With BEEF-vdW, we obtain for AsS2Sc4 [#63] (remark: doubtful: it includes the strain energy of another functional's geometry) an E_f of -1.49 eV atom⁻¹.

With WC, we obtain for B8La [#191] a cell volume per atom of 15.1 Å^3/atom.

Calculations on open-framework Si (Si24) with HSE06 yield a calculated widest gap in the density of states around E_F of 1.048 eV and a calculated ε(lowest unoccupied) − ε(highest occupied) of 1.048 eV. Experimentally, it has a band gap of 1.35 eV (Si24, quasi-direct).

With rVV10, we obtain for HfSe2TaTe2 [#8] a lowest ω_opt(Γ) (< 0 if imaginary) of 65.68 cm^-1.

Calculations on As replacing P in FeO5PZn [#2] (1/4 substitution) with HISS yield a calculated ε(lowest unoccupied) − ε(highest occupied) of 4.487 eV, a total spin magnetic moment of the cell of 0.000 μB and a max. atomic spin moment m_s of 4.181 μB.

With TPSS, we obtain for a neutral Nb-on-V antisite (site 2 of 2) in V2TaNbO8 [Cmm2] (24-atom cell) a density of electronic states g(E) within roughly 0.4 eV on either side of the Fermi level of 0.333 states/eV per atom, a spin polarisation of the electronic states near the Fermi level of 58.56 %, a total spin magnetic moment of the cell of 8.025 μB and a max. atomic spin moment m_s of 2.129 μB.

Calculations on AlAs3Ga5Sb3 [#6] with HSE06 yield a calculated widest gap in the density of states around E_F of 0.298 eV and a calculated ε(lowest unoccupied) − ε(highest occupied) of 0.298 eV.

Calculations on Al2In3N3P2 [#8] with PBEsol (remark: without LO-TO splitting) yield a highest phonon wavenumber at q = 0 (without LO–TO splitting) of 665 cm^-1.

With HSE06, we obtain for Sn replacing Al in 211 MAX phase AlCNb2 (1/8 substitution) a density of electronic states g(E) within roughly 0.4 eV on either side of the Fermi level of 0.295 states/eV per atom.

Calculations on Au3TiZn2 [#123] with LDA yield a density of electronic states g(E) within roughly 0.4 eV on either side of the Fermi level of 0.595 states/eV per atom, a spin polarisation of the electronic states near the Fermi level of 1.40 % and a max. atomic spin moment m_s of 0.428 μB.

With N12, we obtain for Pd replacing Pt (next to 8 Ni and 4 Pt) in Ni5Pt3 [#65] (1/12 substitution) (remark: doubtful: it includes the strain energy of another functional's geometry) an energy of substitution of 0.24 eV.

With PET-OMAD-S (machine-learned potential), we obtain for MgNSc2(10-10) [#194] (11.1 Å slab) a γ_surf of 1.35 J/m².

With PBEsol, we obtain for IrO4Y [#14] a density of electronic states g(E) within roughly 0.4 eV on either side of the Fermi level of 0.588 states/eV per atom.

Calculations on Rh replacing Ti in CoSiTi [#157] (1/9 substitution) with SCAN+rVV10 (remark: doubtful: it includes the strain energy of another functional's geometry) yield an energy of substitution of 0.38 eV.

Calculations on Mn2ZnZr3(110) [#123] (9.0 Å slab) with LDA yield an electron work function of 4.36 eV.

With PBEsol, we obtain for CFSr(010) [#12] (6.1 Å slab) a VBM depth below vacuum of 4.36 eV.

Calculations on Mo replacing Ta in Ni3Ta [#194] (1/6 substitution) with r2SCAN+SOC yield a density of electronic states g(E) within roughly 0.4 eV on either side of the Fermi level of 0.568 states/eV per atom.

Calculations on Al replacing In in AgGeInS4 [#82] (1/5 substitution) with r2SCAN+rVV10 yield a calculated widest gap in the density of states around E_F of 2.097 eV and a calculated ε(lowest unoccupied) − ε(highest occupied) of 2.097 eV.

Calculations on Se replacing B in BSc3Tl [#166] (1/7 substitution) with r2SCAN+D3(BJ) yield a density of electronic states g(E) within roughly 0.4 eV on either side of the Fermi level of 0.656 states/eV per atom.

With rVV10, we obtain for a neutral H-site vacancy in BrH3S [#160] (35-atom supercell, referenced to the pure elements) a formation energy E_f of 1.13 eV.

Calculations on RhCu [I41/amd] with LDA (remark: doubtful: it includes the strain energy of another functional's geometry) yield an E_f of 0.12 eV atom⁻¹.

Calculations on a two-dimensional (2D) nanosheet of SSn [#36] (1 monolayer) with r2SCAN+rVV10 yield a calculated band gap E_g of 1.87 eV. When SSn (Pnma) is measured, the optical gap is 1.41 eV (film, 4 layers, 1.8 nm, optical absorbance).

Calculations on KO6Ru2Sc(100) [#44] (11.3 Å slab) with HSE06 (remark: doubtful: it includes the strain energy of another functional's geometry) yield a γ_surf of 0.96 J/m².

Calculations on AlLuO6Y2 [#148] with HSE06 yield a lattice constant a of 5.606 Å and a c-axis lattice parameter of 13.38 Å.

With r2SCAN-L, we obtain for Bi replacing Sn in D019 SnTi3 (1/6 substitution) a density of electronic states g(E) within roughly 0.4 eV on either side of the Fermi level of 1.232 states/eV per atom.

Calculations on Sr2CN2F2 [P-3m1] with optB88-vdW (remark: doubtful) yield a directionally averaged hole effective mass (harmonic mean) of 5.887 m0.

Calculations on a neutral Mg-site vacancy in HgMgS2 [#26] (supercell size: 32 atoms) with PBEsol (remark: doubtful: the moment doesn't fit the electron count, so bands are partly filled on this k-mesh) yield a calculated widest gap in the density of states around E_F of 1.167 eV and a calculated ε(lowest unoccupied) − ε(highest occupied) of 0.000 eV.

With r2SCAN, we obtain for Si replacing C (site 5 of 6) in C3HfNbTa [#156] (1/24 substitution) (remark: doubtful: the result may have an error that comes from the set-up or the analysis) an average distance from the impurity site to the 6 nearest atoms of 2.417 Å.

Calculations on I replacing S (site 1 of 2) in GaO2PS2 [#1] (1/12 substitution) with optB86b-vdW (remark: doubtful: it includes the strain energy of another functional's geometry) yield an energy of substitution of 1.82 eV.

With PBEsol, we obtain for I replacing Te in Cd2SeTe [#156] (1/9 substitution) a calculated widest gap in the density of states around E_F of 0.229 eV and a calculated ε(lowest unoccupied) − ε(highest occupied) of 0.000 eV.

With PET-OMat-S (machine-learned potential), we obtain for a neutral Al-site vacancy in Al3B4O12Yb [#155] (40-atom supercell, referenced to the pure elements) a formation energy E_f of 12.75 eV.

Calculations on Rh2ScSi2(100) [#139] (3.9 Å slab) with PBEsol yield a density of electronic states g(E) within roughly 0.2 eV on either side of the Fermi level of 0.745 states/eV per atom.